| Compound | Symmetry | Case | experiment | Functional | Remark | Highest optical phonon frequency at Γ [cm⁻¹] |
|---|---|---|---|---|---|---|
| Ga3P2As | P3m1 | - | - | PET-OMat-S (machine-learned potential) | without LO-TO splitting | 355 |
| InGa2Al2P5 | R3m | - | - | GFN1-xTB (tight binding) | without LO-TO splitting | 397 |
| zabuyelite (Li2CO3) | C2/c | -0.75% biaxial strain in the (100) plane | unstrained Li2CO3 (C2/c): highest zone-centre phonon 1468 cm⁻¹ (powder, ATR infrared spectroscopy) | PBE | without LO-TO splitting | 1453 |
| MgCd2S2Se | P3m1 | - | - | MACE-MPA-0 (machine-learned potential) | without LO-TO splitting | 326 |